Calculated properties

[DFT-PBEsol] V6NbMo (space group Amm2) (remark: without LO-TO splitting): highest optical phonon frequency at Γ = 282 cm⁻¹
[DFT-HSE06] Pt₄AuCuSn₂ (space group Amm2, orthorhombic): atomic volume = 16 A^3/atom
[SOGGA] zinc-blende mercury telluride (remark: without LO-TO splitting): highest optical phonon frequency at Γ = 113 cm⁻¹ [observed: HgTe (zinc blende, F-43m): highest zone-centre phonon = 116 cm⁻¹ (film, 1.5 K, resonant Raman scattering)]
[r²SCAN+rVV10] La₅Ag (space group P4/mmm, tetragonal), +2% (110) biaxial strain: theoretical E_gap = 0.0 eV